How well do first-principles methods describe RuB2 (Pmmn)?

### Bulk modulus
| source | value | notes |
|---|---|---|
| GGA-PBEsol | 304.2 GPa | calculated |
| r²SCAN | 297 GPa | calculated |
| HSE | 313.4 GPa | calculated |
| GGA-PBE | 287 GPa | calculated |
| MACE-MPA-0 (machine-learned potential) | 302.5 GPa | calculated |
| lab | 281 GPa | X-ray diffraction under pressure |

### Resistivity at 300 K
| source | value | notes |
|---|---|---|
| r²SCAN | 28.36 μΩ cm | calculated |
| GGA-PBEsol | 29.47 μΩ cm | calculated |
| phonons alone in r2SCAN, at 300 K | 28.36 μΩ cm | calculated |
| lab | 22.5 μΩ cm | orthorhombic layered, puckered boron honeycomb, 315 K, electrical transport |

### Density
| source | value | notes |
|---|---|---|
| GGA-PBEsol | 7.682 g/cm³ | calculated |
| GGA-PBE | 7.515 g/cm³ | calculated |
| r2SCAN+rVV10 | 7.61 g/cm³ | calculated |
| r²SCAN | 7.577 g/cm³ | calculated |
| lab | 7.567 g/cm³ | X-ray |

### Young's modulus
| source | value | notes |
|---|---|---|
| GGA-PBE | 428 GPa | calculated |
| HSE | 480.3 GPa | calculated |
| MACE-MPA-0 (machine-learned potential) | 434.4 GPa | calculated |
| r²SCAN | 451 GPa | calculated |
| GGA-PBEsol | 442 GPa | calculated |
| lab | 366 GPa | polycrystal, nanoindentation |

### Superconducting temperature
| source | value | notes |
|---|---|---|
| isotropic Eliashberg theory in PBEsol | 0.5 K | calculated |
| r2SCAN, by McMillan's formula | 0.57 K | calculated |
| r²SCAN | 0.48 K | calculated |
| r2SCAN, by Allen and Dynes formula | 0.58 K | calculated |
| isotropic Eliashberg theory in r2SCAN | 0.5 K | calculated |
| anisotropic Eliashberg theory in r2SCAN | 1.3 K | calculated |
| anisotropic Eliashberg theory in PBEsol | 0.9 K | calculated |
| lab | 1.5 K | by magnetic susceptibility, on a polycrystal |

### Electron-phonon coupling
| source | value | notes |
|---|---|---|
| r²SCAN | 0.39 | calculated |
| GGA-PBEsol | 0.396 | calculated |
| linear response in r2SCAN | 0.39 | calculated |
| linear response in PBEsol | 0.39 | calculated |
| lab | 0.37 | polycrystal, by McMillan's formula, McMillan formula |
| lab | 0.45 | polycrystal, by McMillan's formula, McMillan formula |

### Volume
| source | value | notes |
|---|---|---|
| vdW-DF | 9.394 Å³/atom | calculated |
| mBEEF | 8.827 Å³/atom | calculated |
| HSE | 8.814 Å³/atom | calculated |
| SG4 | 8.813 Å³/atom | calculated |
| AM05 | 8.821 Å³/atom | calculated |
| GGA-PBEsol | 8.84 Å³/atom | calculated |
| GGA-PBE | 9.037 Å³/atom | calculated |
| MACE-MPA-0 (machine-learned potential) | 8.889 Å³/atom | calculated |
| PET-OMat-S (machine-learned potential) | 9.003 Å³/atom | calculated |
| SevenNet-l3i5 (machine-learned potential) | 9.096 Å³/atom | calculated |
| optB88-vdW | 9.146 Å³/atom | calculated |
| TM | 8.857 Å³/atom | calculated |
| DFT-LDA | 8.758 Å³/atom | calculated |
| r²SCAN | 8.963 Å³/atom | calculated |
| lab | 8.97 Å³/atom | diffraction |

### Debye temperature
| source | value | notes |
|---|---|---|
| HSE | 800.2 K | calculated |
| MACE-MPA-0 (machine-learned potential) | 758.7 K | calculated |
| GGA-PBEsol | 766.2 K | calculated |
| r²SCAN | 777 K | calculated |
| lab | 720 K | orthorhombic layered, puckered boron honeycomb, calorimetric, low-temperature heat capacity |
| lab | 701 K | orthorhombic, ceramic, calorimetric, heat capacity |

### Melting point
| source | value | notes |
|---|---|---|
| r²SCAN | 1875 K | calculated |
| lab | 1600 °C, or 1873 K | incongruent (peritectic) |

### Band gap
| source | value | notes |
|---|---|---|
| HSE | 0.00 eV | calculated |
| r²SCAN | 0.00 eV | calculated |
| vdW-DF | 0.00 eV | calculated |
| DFT-LDA | 0.00 eV | calculated |
| PBEsol+DMFT | 0.00 eV | calculated |
| BLYP | 0.00 eV | calculated |
| PW91 | 0.00 eV | calculated |
| GAM | 0.00 eV | calculated |
| r2SCAN+D3(BJ)+SOC | 0.00 eV | calculated |
| rMS-RPBEl | 0.00 eV | calculated |
| MGGAC | 0.00 eV | calculated |
| GGA-PBEsol | 0.00 eV | calculated |
| GGA-PBE | 0.00 eV | calculated |
| MS-B86bl | 0.00 eV | calculated |
| lab | 0 eV | orthorhombic layered, puckered boron honeycomb, metallic, no gap |